Crystal; Symmetry; System; expt.; Functional; Remark; Calculated bandgap [eV]
RbBe2BO3F2; R32; -; optical gap = 7.75 eV (UV absorption edge); LDA; -; 5.59
3C-CSi; -; +2% biaxial strain in the (001) plane, other dimensions held; unstrained CSi (3C, F-43m): band gap = 2.2 eV (298 K); GW (G₀W₀@LDA); -; 2.06
GeSiO4; Cmmm; +1% biaxial strain in the (100) plane; -; GLLB-SC; -; 4.60
Re2S3Se; -; sheet, on the lattice of W2S3Se; -; HSE06; -; 0.00
Au2GeP2; Cmcm; on the lattice of Au2PbP2; -; PBEsol; -; 0.00
sphalerite-type CdTe; -; +1% uniaxial strain along [111], other dimensions held; unstrained CdTe (F-43m): band gap = 1.56 eV (0 K); PBE; -; 0.54
ZnCd2Hg3S3Te3; Cm; +1% biaxial strain in the (001) plane, other dimensions held; -; PBE0; -; 0.81
C3Ta2V; C2/c, monoclinic; +3.38% shear strain between [100] and [010]; -; PBEsol; -; 0.00
FeNbS4; P-6m2; spins ferromagnetic; -; PBE+D3(BJ); -; 0.00
w-InN; -; -; band gap = 0.7 eV (300 K, direct); rSCAN; doubtful: the gap is so narrow that the bands may be crossed or inverted; 0.09
Ba2SrCaTi4O12; I4/mmm; +1% biaxial strain in the (110) plane; -; PBE0; -; 4.07
rutile-type F2Zn; -; -; band gap = 7.0 eV; PBEsol+U; -; 4.30
Ge3Ni3PtSi; Pm, monoclinic; -; -; SCAN; -; 0.00
ordered Mg0.25Zn0.75O; Pmm2, orthorhombic; -; Mg0.25Zn0.75O (alloy, wurtzite, P63mc): band gap = 3.8 eV (film, 300 K, optical absorption); LAK; -; 1.93
realgar (AsS); P21/c; +3.6% shear strain between [010] and [001]; unstrained AsS (α-realgar, P21/c): band gap = 2.4 eV; PBE0@PBE; -; 2.89
As4Se3S3; -; sheet, +2% uniaxial strain along a shortest lattice vector; -; PBE; -; 2.01
CrCuO2; C2/m, monoclinic; -; CrCuO2 (R-3m): band gap = 3.2 eV; HSE06; -; 3.19
ordered Sn0.2Si0.8C; P3m1, trigonal; -; -; PBEsol+D3; -; 0.52
vacancy-ordered double perovskite Cl6Rb2Ti; Fm-3m, cubic; -; -; HSE06; -; 3.54
Ag2BeSiO4; Pc; -; -; PBEsol; -; 0.96
Mg5O6Sn; Cmmm, orthorhombic; at 5 GPa; -; r2SCAN; -; 0.00
calcite-type BGaO3; R-3c, rhombohedral; +3% biaxial strain in the (0001) plane; -; PBEsol; -; 3.55
Bi4O3Se3; C2, monoclinic; -; -; HSE03; -; 0.77
ZrTaNb4N6; C2/m; at 7.5 GPa; -; r2SCAN; -; 0.00
YIn3N4; R-3m; on the lattice of YSc3N4; -; PBE; -; 1.00
ordered AgNaCl1.5Br0.5; Pmm2, orthorhombic; -; -; PBE+D3; -; 2.14
Se4Sn3Te2; P-3m1, trigonal; -1% biaxial strain in the (0001) plane; -; PBEsol+D3(BJ); -; 0.00
Ge7Pb; P3m1, trigonal; -1% uniaxial strain along [0001]; -; PBE; -; 0.00
CoCu; C2/m, monoclinic; -; -; LAK; -; 0.00
Na2O3S3V2; R3, rhombohedral; on the lattice of Na2Ta2O3S3; -; HSE06; -; 0.00
S2Te2VW; P-6m2, hexagonal; on the lattice of WMoS2Te2; -; PBE; -; 0.00
AlB5P6; P-6m2, hexagonal; -; -; PBE+D3(BJ); -; 0.52